tetragonal FrNaTe (space group P4/nmm) was studied in DFT-r2SCAN, where its static relative permittivity equals 8. MoN2 (space group P-6m2) was studied in DFT-PBEsol, where its static relative permittivity equals 15. Within DFT-PBEsol, tetragonal Na2TeO4 (space group I4/mmm) is found to have a static relative permittivity of 60. rutile GeO2 (space group P42/mnm) (applied [001]–[100] shear of +1.8%) was studied in DFT-r2SCAN, where its static relative permittivity equals 13. When unstrained GeO2 (P42/mnm) is measured, the static permittivity is 14.5 (single crystal, in the basal plane, infrared reflectance). Zn2Ga3ScO8 (space group R-3m) (on the lattice of Zn2Ga3AlO8) was studied in DFT-PBEsol, where its static relative permittivity equals 11. Within DFT-PBEsol, monoclinic RbTaSCl4 (space group C2) (biaxially strained by -1% in the (010) plane) is found to have a static relative permittivity of 8. MgZn4S5 (space group I-4m2) was studied in DFT-PBEsol, where its static relative permittivity equals 9. trigonal Pb2BO3Br (space group P321) was studied in DFT-PBEsol, where its static relative permittivity equals 13. tetragonal NaCuC2 (space group P4/mmm) was studied in DFT-PBEsol (remark: doubtful), where its static relative permittivity equals 7. Within DFT-PBEsol, trigonal CaZrTeO6 (space group P312) is found to have a static relative permittivity of 13. Within DFT-PBEsol, tetragonal K2BaTa2O7 (space group I4/mmm) (remark: doubtful: two programs disagree under PBEsol) is found to have a static relative permittivity of 40. Within DFT-PBEsol, rhombohedral MgB2GeO6 (space group R-3) is found to have a static relative permittivity of 9.